DFT results

Formula; Symmetry; System; experiment; Theory; Bulk modulus B0 [GPa]
wurtzite CdSe; P63mc; -; bulk modulus = 53.4 GPa; PBEsol+D3(BJ); 58
InAl2NAsP; Pm; (1,1) superlattice; -; PET-MAD-S 1.6 (machine-learned potential); 88